Ta2NbReSe8 (Pmm2)
functional: r²SCAN+rVV10
ΔHf: -0.8 eV per atom

tetragonal Sr3HfFe2O9 (#123)
functional: LDA
net spin moment: 0.4 μ_B/atom

tetragonal CeSn (#141)
functional: BLYP
net spin moment: 0.3 μ_B/atom

orthorhombic Ta6NbWC4N4 (#42)
functional: PBEsol
atomic volume: 11 Å^3/atom

monoclinic C7Br5N (#7)
functional: HSE06+D3
atomic volume: 23 Å^3/atom

orthorhombic W2Si3Ge (#38), +2.4% [100] uniaxial strain
functional: PBEsol
electronic density of states near the Fermi level (within about 0.2 eV): 0.112 states/eV per atom
energy relative to the unstrained structure: 10.46 meV per atom
uniaxial stress (tension positive): 9.923 GPa

tetragonal CaAg6Si2 (#123)
functional: PET-OMAD-S (machine-learned potential)
remark: without LO-TO splitting
highest Γ-point phonon frequency: 431 cm-1

tetragonal TaPdHg2 (#123)
functional: PBEsol
atomic volume: 18 Å^3/atom

wurtzite-stannite Cu2CdSiS4, 7.5 GPa
functional: HSE06
onset energy of strong light absorption (abs. coeff. 10/μm): 4.153 eV
reflectivity at 589 nm: 18.57 %
refractive index at 589 nm: 2.514
Im(ñ) at 589 nm: 0.000
refractive index at 193 nm: 2.643
Im(ñ) at 193 nm: 1.421

tetragonal Ag2Cu2O3 (#141), 9 GPa
functional: MS1
remark: doubtful
electronic density of states near the Fermi level (within about 0.4 eV): 0.441 states/eV per atom
highest spin magnetic moment among all atomic sites: 0.000 μB

orthorhombic AlAsO4 (#20), (001) in-plane biaxial strain of -1%
functional: r2SCAN
atomic volume: 15 Å^3/atom
measured: unstrained AlAsO4 (P3121): volume = 13.68 Å³/atom (diffraction)

trigonal InNiGaF6 (#149)
functional: HSE06
bulk modulus: 38 GPa